First-principles data

* rhombohedral BaSnO3 (R-3, No. 148): PBEsol static εr 13 [observed: BaSnO3 (perovskite, Pm-3m): static permittivity = 18 (298 K)]
* trigonal ZrGe2O6 (P-31m, No. 162): PBEsol static εr 22
* rhombohedral CsBrF6 (R-3m, No. 166): r2SCAN static εr 6
* trigonal CdZn5S4Se2 (P3m1, No. 156), pressurized to 0.5 GPa: PBEsol static εr 10
* rhombohedral InAl4P4As (R3m, No. 160): r2SCAN static εr 10
* MgTe (F-43m): r2SCAN static εr 7 [observed: MgTe (β, wurtzite, P63mc): static permittivity = 6.1]
* rhombohedral In6WO12 (R-3, No. 148), uniaxially strained by -1.2% along [0001]: r2SCAN static εr 36
* quartz (SiO2) (P3221, No. 154): r2SCAN+D3(BJ)-ATM static εr 5 [observed: static permittivity = 4.52 (quartz)]
* monoclinic VNO (P21/c, No. 14): PBEsol (remark: doubtful) static εr 39
* Si3GeN4 (Pm): r2SCAN static εr 8
* trigonal SrSbBiO6 (P312, No. 149), uniaxially strained by +3% along [11-20]: r2SCAN static εr 10
* rhombohedral SrNiH6 (R-3m, No. 166): PBEsol static εr 14
* BeZn5SSe5 (Pm), at 0.5 GPa: r2SCAN static εr 9
* trigonal LaSc2LuO6 (P3m1, No. 156): PBEsol static εr 25
* trigonal FrRb2H3 (P-3m1, No. 164): r2SCAN static εr 9
* tetragonal Rb2CaCl2I2 (I4/mmm, No. 139), +2% (001) biaxial strain: PBEsol static εr 9
* monoclinic KTl2TaO4 (Cm, No. 8), -1.5% (001) biaxial strain, out-of-plane dimension fixed: r2SCAN static εr 12
* tetragonal RbNbO3 (P4mm, No. 99): PBEsol static εr 30 [observed: RbNbO3 (Amm2): static permittivity = 76 (powder, 200 K, dielectric measurement)]
* Na2SnTeO6 (R3), -1% uniaxial strain along [0001]: PBEsol static εr 8
* trigonal Rb2AgRhH6 (P-3m1, No. 164), -4.5% (0001) biaxial strain, out-of-plane dimension fixed: r2SCAN static εr 7
* tetragonal NaLiAg2HfS4 (P-42m, No. 111): r2SCAN static εr 6
* rhombohedral Li2KInCl6 (R-3, No. 148): r2SCAN static εr 7
* monoclinic BaCF (C2/m, No. 12): PBEsol static εr 9
* CaF2 (Fm-3m), +2% uniaxial strain along [110]: r2SCAN static εr 7 [observed: unstrained CaF2 (fluorite, Fm-3m): static permittivity = 6.81]
* monoclinic ScInAl2N4 (C2/m, No. 12): PBEsol static εr 31
* tetragonal KBrF (I4/mmm, No. 139): PBEsol static εr 8
* monoclinic Ca4Al3GaO10 (C2/m, No. 12): PBEsol static εr 12
* monoclinic Na2SiGeH6 (Pm, No. 6): PBEsol static εr 10
* tetragonal AgLi2AsS4 (I-42m, No. 121): PBEsol static εr 9
* cubic Zn2HfO4 (Fd-3m, No. 227): PBEsol static εr 13
* HP-Bi2O3, -1.6% (10-10) biaxial strain: r2SCAN static εr 43 [observed: unstrained Bi2O3 (P21/c): static permittivity = 18.2 (298 K, at 2 MHz)]
* monoclinic Y2ScCu2AgO6 (C2, No. 5): PBEsol static εr 12